DFT results

- ordered Ge<sub>0.5</sub>SiSn<sub>0.5</sub>C (space group #156), As at the Sn position (As<sub>Sn</sub>) (site 1 of 2), 12.5% As-doped: PBEsol unit cell dimension a 3.484 Å, c 17.53 Å, average bond length at the dopant site (4 nearest neighbors) 2.012 Å, change in cell volume per atom -0.880 %
- hcp Cd (space group P63/mmc), under +2% of biaxial strain in the (0001) plane: PBE unit cell dimension a 3.096 Å, c 5.223 Å; vs experiment: unstrained Cd (hcp, P63/mmc): a = 2.979, c = 5.616 Å (polycrystal, 298 K, powder x-ray diffraction)
- NbSiC<sub>2</sub> (space group #186): PBEsol unit cell dimension a 3.202 Å, c 10.95 Å
- Mn2Co2N (space group Cmmm), H substituting for N, 1 in 5: PBEsol unit cell dimension a 5.620 Å, unit-cell parameter b 6.347 Å, c 2.748 Å, average bond length at the dopant site (6 nearest neighbors) 1.873 Å, change in cell volume per atom -1.093 %
- CoNi<sub>3</sub>Si<sub>4</sub> (cobalt nickel silicide) (space group #31): PBEsol unit cell dimension a 3.257 Å, unit-cell parameter b 10.25 Å, c 5.615 Å
- open-framework Si (Si24) (space group Cmcm): PBEsol unit cell dimension a 3.825 Å, unit-cell parameter b 10.70 Å, c 12.65 Å; vs experiment: a = 3.815, b = 10.684, c = 12.628 Å (single crystal, 100 K, single-crystal X-ray diffraction, on the paper's own axes)
- AlPN<sub>2</sub>, nanosheet: PBE unit cell dimension a 2.913 Å, unit-cell parameter b 5.195 Å, thickness d from the bottommost to the topmost atom 3.595 Å
- Rb<sub>3</sub>BrI<sub>2</sub> (space group #123): PBEsol unit cell dimension a 4.266 Å, c 12.81 Å, theoretical density 4.204 g/cm^3, ⟨d<sub>NN</sub>⟩ 3.675 Å, minimum nearest-neighbour distance 3.618 Å